Calculated properties

vacancy-ordered double perovskite cesium hexabromopalladate(IV) by optB86b-vdW → energy to give off solid Br 0.50 eV per Br atom
Cl$_3$IW [Cmmm, No. 65] by HSEsol → theoretical band gap 0.60 eV
Cl$_3$FeLi [Amm2, No. 38] by r²SCAN+U → volume 20.7 Å³ per atom
BiPd$_2$Tl [P4/nmm, No. 129] by GGA-PBE → volume 24.4 Å³ per atom
cotunnite-type PbBr2 [Pnma] by HSE06 with spin-orbit coupling → theoretical band gap 3.41 eV; vs measured: band gap 4.1 eV (8 K, two-photon excitation spectroscopy)
Fe$_3$MnO$_{12}$Sm$_4$ [P2$_1$/c, No. 14] by HSE → volume 11.6 Å³ per atom
CeRhPt [Imma] by r²SCAN → formation energy -0.96 eV per atom
GdNiZn [P-62m, No. 189] by GGA-PBE → formation energy -0.44 eV per atom
AlNi$_3$Zn$_2$ [P4/mmm, No. 123] by GGA-PBE → density 7.63 g/cm³, cohesive energy 3.70 eV/atom, states at Fermi level 0.46 per eV per atom
YO(OH) [P21/m] by PBE0 → theoretical least direct gap 6.59 eV, density 4.59 g/cm³, energy above competing phases -19 meV/atom
Zr3TiAs2 [Pmn21] by r²SCAN → formation energy -1.06 eV per atom
GdScB4C4 [P4/m] by r²SCAN → largest atomic moment 6.97 μB, magnetisation 0.00 T, size of the spin polarisation at Fermi level 0.0 %, lead of parallel spins over the best other order -1 meV per magnetic atom
cesium dititanate [C2/m, No. 12] by r²SCAN → bulk modulus 59 GPa
BeGa$_2$Ir$_2$Nb$_2$ [P-4m2, No. 115] by GGA-PBE → volume 15.9 Å³ per atom
spinel Y2CdSe4 [Fd-3m] by r²SCAN+rVV10 → energy to give off solid Se 1.43 eV per Se atom, mass that the first step gives off as Se 13.0 %
CsFeOS [Ima2, No. 46] by r²SCAN → theoretical band gap 1.91 eV
F$_6$Hg$_3$Ta [P-31m, No. 162] by r²SCAN+rVV10 → density 9.08 g/cm³, energy above competing phases -30 meV/atom, cohesive energy 4.02 eV/atom, states at Fermi level 0.08 per eV per atom
IrOs$_4$PtTa$_2$ [I4/mmm, No. 139] by GGA-PBE → volume 15.2 Å³ per atom
K$_2$MnSe$_2$ [Ibam, No. 72] by r²SCAN+rVV10 → bulk modulus 26 GPa
F$_6$HfMg [Fm-3m, No. 225] by r²SCAN+rVV10 → density 4.22 g/cm³, energy above competing phases 20 meV/atom, cohesive energy 5.73 eV/atom
tetragonal spinel cobalt manganite by r²SCAN+U → density 5.07 g/cm³, energy above competing phases -26 meV/atom
TaMo2B2 [P4/mbm] by GGA-PBE → magnetic moment 0.00 μB per atom
CsCuF$_6$Fe [C2/m, No. 12] by r²SCAN+U → density 4.32 g/cm³
Nd$_4$O$_9$ [C2/m, No. 12] by r²SCAN+rVV10 → shear modulus 36 GPa, Young's modulus 93 GPa
IrSn4 [P3121] by r²SCAN → density 9.49 g/cm³, energy above competing phases 13 meV/atom, cohesive energy 4.20 eV/atom, states at Fermi level 0.25 per eV per atom
Gd$_2$InPd$_2$ [P4/mbm, No. 127] by r²SCAN → shear modulus 36 GPa, Young's modulus 94 GPa
BaBi$_2$Mg$_2$ [P-3m1, No. 164] by r²SCAN+rVV10 → volume 33.8 Å³ per atom; vs measured: volume 33.63 Å³/atom (diffraction)
Ga$_2$O$_{20}$Si$_9$ [I-4, No. 82] by r²SCAN → magnetic moment 0.00 μB per atom
H5P3O10 [P1], no spin by r²SCAN+rVV10 → density 2.27 g/cm³, cohesive energy 4.60 eV/atom
ordered Zr$_{0.5}$Ti$_{2.5}$BeN [Amm2, No. 38] by r²SCAN → magnetic moment 0.00 μB per atom
GeSi2As [P-3m1] by r²SCAN → density 3.74 g/cm³, energy above competing phases 41 meV/atom, cohesive energy 4.04 eV/atom
AgBiSn2Se4 [R3m] by HSEsol → magnetic moment 0.00 μB per atom